HSE12s predicts that Pb2FeTaO6 (space group Pmm2) (+2% strain applied along the [001] axis) (remark: not the ground state) has a maximum atom-resolved spin moment of 4.316 μ_B. Experimentally, unstrained Pb2FeTaO6 (alloy, R3m) has an ordered moment of 3.08 μB (for Fe, 10 K, neutron powder diffraction). WC gives CsIrF6 (space group R-3m) (+1.5% strain applied along the [0001] axis) a net spin moment of 0.25 μ_B/atom. PBEsol+DMFT predicts that FeRh4AuGa2 (space group P4/mmm) (on the lattice of FeRh4CuGa2) has a largest local d moment surviving at long times in the paramagnet of 2.934 μ_B and a largest equal-time local magnetic moment of any d shell of 3.074 μ_B. PBEsol predicts that Ag2SnSTe2 (space group P3m1) has a cell volume per atom of 23.3 Å³ per atom. SevenNet-l3i5 (machine-learned potential) gives Ti5NbFe6 (space group Immm) a bulk modulus K of 189 GPa. r2SCAN+rVV10 gives BaAl2Fe2O7 (space group P63/m) (at a pressure of 4.5 GPa) an electron band mass of 3.55 m0. PBEsol+DMFT predicts that FeMnCo2Ni8 (space group P-31m) has a largest local d moment surviving at long times in the paramagnet of 3.206 μ_B and a largest equal-time local magnetic moment of any d shell of 3.454 μ_B. r2SCAN predicts that MgIn2HfN4 (space group P2/m) (remark: doubtful: two programs disagree under PBEsol) has an index of refraction n for 589 nm light of 2.916 and an imaginary part of the refractive index at 193 nm of 1.596. HSE12 predicts that MnBAsO (space group Pmc21) (at 6 GPa) has a net spin moment of 0.01 μ_B/atom. PET-MAD-S 1.6 (machine-learned potential) predicts that LaSr3Pd (space group I4mm) has a lowest optical phonon frequency at Γ (imaginary shown as negative) of 40.14 cm⁻¹. r2SCAN+D3(BJ) predicts that AuPO2 (space group Pm) has a ρ_calc of 7.263 g/cc, a nearest-neighbor distance averaged over all atoms of 1.694 angstrom, a unit-cell parameter a of 4.208 angstrom, a lattice parameter b of 2.744 angstrom, a c-axis lattice parameter of 5.251 angstrom and a lattice angle β of the conventional cell of 101.4 °. PET-OMat-S (machine-learned potential) gives RuCuAl (space group Imma) (+1% uniaxial strain along [001]) a cell volume per atom of 13.2 Å³ per atom. r2SCANh gives KGaBr6 (space group P1) (-2% strain applied along the [001] axis) a calculated lowest direct bandgap of 3.225 eV. HSEsol gives Ti2SiPTe2 (space group P-4m2) a calculated electronic band gap of 0.00 eV. PET-OMAD-S (machine-learned potential) predicts that In4SnSe8 (space group R3m) (+1.5% uniaxial strain along [1-100]) has a cell volume per atom of 26.8 Å³ per atom. r2SCAN gives AuCuIn2Bi4 (space group P3m1) (under biaxial strain of -0.5% in the (0001) plane) a cell volume per atom of 27.4 Å³ per atom. PBEsol+DMFT gives Ti4S5Se2Te (space group P3m1) (on the lattice of Mo4S5Se2Te) a largest local d moment surviving at long times in the paramagnet of 0.307 μ_B, a largest equal-time local magnetic moment of any d shell of 1.588 μ_B and a QP mass enhancement of 1.174. r2SCAN+rVV10 predicts that FePdB2 (space group Imma) (lattice fixed to that of FeNiB2) has a density of states within about 0.2 eV of the Fermi energy of 0.300 states/eV per atom, a spin polarisation of the electronic states near the Fermi level of -40.79 % and a maximum atom-resolved spin moment of 1.072 μ_B. PBEsol+D3(BJ) predicts that BaCuPTe4 (space group I-4) (remark: doubtful: it relaxed to a cell whose proportions differ from the given one's by over 8%) has a cell volume per atom of 32.7 Å³ per atom. rev-vdW-DF2 predicts that Mo3P2 (space group P4/mbm) (remark: doubtful: it includes the strain energy of another functional's geometry) has an E_f of -0.29 eV per atom. LAK gives Ru4Ni (space group Immm) (remark: doubtful: it includes the strain energy of another functional's geometry) an E_f of 0.14 eV per atom. PBEsol gives HfCoNiSi2 (space group Cccm) (-1.2% biaxial strain in the (001) plane) a cell volume per atom of 12.9 Å³ per atom. vdW-DF3-opt1 predicts that SnTi3S8 (space group R-3m) has a density of states within about 0.4 eV of the Fermi energy of 0.194 states/eV per atom. r2SCAN-L predicts that Mo2N (space group P42/mnm) (lattice fixed to that of V2N) has a density of states within about 0.2 eV of the Fermi energy of 0.568 states/eV per atom. PBEsol gives IrNi5 (space group Cmmm) a ρ_calc of 12.14 g/cc, a nearest-neighbor distance averaged over all atoms of 2.478 angstrom, a unit-cell parameter a of 3.544 angstrom, a lattice parameter b of 10.55 angstrom, a c-axis lattice parameter of 3.552 angstrom and a mean distance between the iridium site and the 12 closest atoms of 2.512 angstrom. PET-MAD-S 1.6 (machine-learned potential) predicts that Pb2Ge3Se5 (space group R-3m) has a polycrystalline shear modulus in the Voigt-Reuss-Hill approximation of 31.41 GPa, a Hill Young's modulus EH of 79.12 GPa, an elastic stiffness c11 of 94.16 GPa, an elastic stiffness c12 of 27.95 GPa, an elastic stiffness c13 of 41.49 GPa and an elastic stiffness c33 of 83.23 GPa. PBEsol+SOC gives Y2Ni4AlSi3 (space group P-4m2) a density of states within about 0.2 eV of the Fermi energy of 0.544 states/eV per atom. HISS gives Re3Se2Te4 (space group P-6m2) a net spin moment of 0.23 μ_B/atom. HSE12s predicts that Li3In (space group I4/mmm) (on the lattice of Pd3In) has a calculated electronic band gap of 0.00 eV. PET-OMat-S (machine-learned potential) predicts that rock salt CaO has a cell volume per atom of 14.2 Å³ per atom. When it is measured, the volume is 13.97 Å³/atom (293 K, diffraction). HISS gives C8H10N2 (space group P21/c) (at a pressure of 4 GPa) a calculated electronic band gap of 7.84 eV. PBEsol predicts that ordered Ba0.5Sr0.5Ga3Al0.5In0.5 (space group Imm2) (under biaxial strain of +1% in the (010) plane) has a calculated electronic band gap of 0.00 eV.